DFT results

| Compound | Space group | Case | expt. | Theory | Remark | Highest Γ-point phonon frequency [cm-1] |
|---|---|---|---|---|---|---|
| Sr2Br3I | P-6m2 | +2.25% biaxial strain in the (10-10) plane | - | DFT-LDA | without LO-TO splitting | 162 |
| Sr2ScTaO6 | P4/mmm | - | - | MACE-MPA-0 (machine-learned potential) | without LO-TO splitting | 786 |
| GaAlN2 | R3m | - | - | DFT-LDA | without LO-TO splitting | 724 |
| Hf4CoCu | C2/m | - | - | MACE-MPA-0 (machine-learned potential) | without LO-TO splitting | 152 |
| KMgAs | P4/nmm | ε_biax = +3% in the (100) plane, all other strains zero | - | PET-OMAD-S (machine-learned potential) | without LO-TO splitting | 281 |
| Y4As2Te3 | P-6m2 | - | - | PET-MAD-S 1.6+D3(BJ) (machine-learned potential) | without LO-TO splitting | 226 |
| Sr2ZrTiO6 | Amm2 | relaxed from orthorhombic Amm2 | - | rigid-ion Morse (force field) | doubtful; without LO-TO splitting | 963 |
| Ta3Al3C5 | P63/mmc | - | - | SevenNet-0 (machine-learned potential) | without LO-TO splitting | 767 |
| Pb2ZrSnO6 | I4mm | - | - | SevenNet-l3i5 (machine-learned potential) | without LO-TO splitting | 745 |
| Cd7SSe2Te4 | Cm | - | - | Stillinger-Weber (force field) | without LO-TO splitting | 343 |
| PbZnTe2 | I4/mcm | - | - | DFT (PBE) | without LO-TO splitting | 176 |
| germanium (Ge) | Ia-3 | at 3 GPa | Ge (diamond, Fd-3m) at ambient pressure: highest zone-centre phonon 300.7 cm⁻¹ (single crystal, 298 K, Raman scattering) | Tersoff (force field) | without LO-TO splitting | 310 |
| Al3B3N4P2 | Cm | - | - | PET-OMAD-S (machine-learned potential) | without LO-TO splitting | 1327 |
| Mg2OsH6 | Fm-3m | +2% biaxial strain in the (111) plane | - | SevenNet-0 (machine-learned potential) | without LO-TO splitting | 2384 |
| CaPbTi2O6 | P4mm | - | - | DFT (PBE) | without LO-TO splitting | 757 |
| NaSnFBr2 | P4/mmm | - | - | DFT (PBEsol) | without LO-TO splitting | 217 |
| Ga4P3As | P-4m2 | ε_biax = -1.6% in the (001) plane | - | SevenNet-l3i5 (machine-learned potential) | without LO-TO splitting | 336 |
| CuScCl2Br2 | Cm | - | - | DFT-LDA | without LO-TO splitting | 327 |
| calcite lutetium borate | R-3c | - | - | DFT (PBE) | without LO-TO splitting | 1205 |
| BaSrZr2S6 | P-6m2 | - | - | DFT (PBE) | without LO-TO splitting | 365 |
| Ba2AgAuBi2 | P-6m2 | -3% uniaxial strain along [0001], other dimensions held | - | DFT-LDA | without LO-TO splitting | 141 |
| Cd4TeS3 | P-43m | +2.4% uniaxial strain parallel to [111] | - | Stillinger-Weber (force field) | without LO-TO splitting | 362 |
| WMoTe4 | Pmma | - | - | optB88-vdW | without LO-TO splitting | 270 |
| GeZrO4 | P-4m2 | - | GeZrO4 (I41/a): highest zone-centre phonon 802 cm⁻¹ (powder, Raman spectroscopy) | LDA+U | without LO-TO splitting | 719 |
| HfZr2TiO8 | I-42m | ε_biax = -3% in the (110) plane, all other strains zero | - | DFT (PBEsol) | without LO-TO splitting | 761 |
| LaBe | Pm-3m | - | - | r2SCAN meta-GGA | without LO-TO splitting | 298 |
| PtFe | Pm-3m | fixed CoFe cell | - | EAM (force field) | without LO-TO splitting | 276 |
| K3TaO8 | I-42m | - | highest zone-centre phonon 833 cm⁻¹ (powder, room-temperature Raman) | DFT (PBEsol) | without LO-TO splitting | 903 |
| wurtzite gallium(III) phosphide | - | - | GaP (zincblende, F-43m): highest zone-centre phonon 365 cm⁻¹ (quoted experimental phonon frequency) | PET-OMat-S (machine-learned potential) | without LO-TO splitting | 349 |
| ZB indium(III) phosphide | - | applied [110]–[001] shear of +1.2% | unstrained InP (zinc blende (B3), F-43m): highest zone-centre phonon 306.9 cm⁻¹ (confocal micro-Raman) | Vashishta (force field) | without LO-TO splitting | 322 |
| InGaAlSb3 | P3m1 | - | - | DFT-LDA | without LO-TO splitting | 321 |
| stannic oxide (SnO2) | P42/nmc | - | SnO2 (rutile, P42/mnm): highest zone-centre phonon 779.5 cm⁻¹ (powder, 80 K, Raman spectroscopy) | DFT (PBE) | without LO-TO splitting | 663 |